Sc8CoPd2 (C2/m, #12) by r²SCAN -> cell volume per atom 20.5 Å3/atom
K2Pa2PuTe6 (C2/m) by r2SCAN+rVV10 -> cell volume per atom 39.1 Å3/atom
TbNiSn (Pnma, #62) by r²SCAN -> cell volume per atom 20.3 Å3/atom
Li8ReO6 (R-3) by r²SCAN -> cell volume per atom 8.4 Å3/atom
CaLa3Y2Te6 (C2/m, #12) by r2SCAN+rVV10 -> cell volume per atom 31.6 Å3/atom
Cr2RuSe4 (P-1, #2) by r²SCAN -> cell volume per atom 20.7 Å3/atom
C20H20Cl2N2O4 (P-1) by r2SCAN+rVV10 -> cell volume per atom 9.6 Å3/atom; vs observed: volume 10.02 Å³/atom (100 K, diffraction)
C28H38Br2Cu2N2P2PtS2 (P-1, #2) by r2SCAN+rVV10 -> cell volume per atom 10.8 Å3/atom